orthorhombic Th2IrS (No. 63) was studied in r2SCAN, where its average volume per atom equals 23.9 A^3/atom.

rhombohedral PbTiO3 (No. 148) was studied in r2SCAN+U+rVV10, where its ΔHf equals -2.52 eV/atom. In experiments on PbTiO3 (P4mm), the formation enthalpy is -1191 kJ/mol, or -2.468 eV/atom (single crystal, 298 K, Knudsen effusion mass spectrometry with DSC heat capacities).

tetragonal Th2AsON (No. 119) was studied in r2SCAN+rVV10, where its ΔHf equals -2.56 eV/atom.

Within HSE06, rhombohedral NaMn3AlO8 (No. 166) is found to have a ΔHf of -1.91 eV/atom.

Within r2SCAN, monoclinic Zn2WO5 (No. 14) is found to have an average volume per atom of 11.9 A^3/atom.

Within r2SCAN, Y2MoN4 (Pnma) is found to have an average volume per atom of 14.8 A^3/atom.

Within r2SCAN, monoclinic Ta3Ni2Ga (No. 12) is found to have a ΔHf of -0.20 eV/atom.

orthorhombic CuSiO3 (No. 51) was studied in HSE06, where its theoretical electronic band gap equals 4.57 eV. As measured, CuSiO3 (dehydrated dioptase, R-3) has a band gap of 3.52 eV (powder, 300 K, UV-VIS reflectance).

BaPdAl2O5 (C2) was studied in r2SCAN, where its mass per unit volume equals 4.79 g/cm³, its energy above the convex hull of competing phases equals 74 meV/atom and its atomization energy per atom equals 5.70 eV/atom.

trigonal SrSnGe (No. 164) was studied in r2SCAN+rVV10, where its mass per unit volume equals 5.37 g/cm³, its energy above the convex hull of competing phases equals 10 meV/atom, its atomization energy per atom equals 3.76 eV/atom and its Fermi-level density of states equals 0.08 per eV per atom.

Within r2SCAN, Hf3Ta2Al2Si (Cmcm) is found to have an average volume per atom of 18.3 A^3/atom.

Within r2SCAN, rhombohedral Sr4ScO5 (No. 166) is found to have a mass per unit volume of 4.74 g/cm³, an energy above the convex hull of competing phases of 99 meV/atom, an atomization energy per atom of 5.50 eV/atom and a Fermi-level density of states of 0.09 per eV per atom.

orthorhombic CrOF (No. 31) was studied in derived from the RPA on the spins' coupling (on r2SCAN+U's orbitals), where its RPA stabilisation of the most favourable antiparallel state with respect to the ferromagnet equals 10 meV per magnetic atom.

orthorhombic Mn2MoO6 (No. 41) was studied in r2SCAN+U, where its shear modulus μ equals 49 GPa and its Young modulus equals 124 GPa.

Within r2SCAN+rVV10, NbFeNiAs (Pnma) is found to have a mass per unit volume of 8.67 g/cm³, an energy above the convex hull of competing phases of 100 meV/atom, an atomization energy per atom of 5.28 eV/atom and a Fermi-level density of states of 0.54 per eV per atom.

triclinic ZnCrO3 (No. 2) was studied in r2SCAN+U, where its average volume per atom equals 10.0 A^3/atom.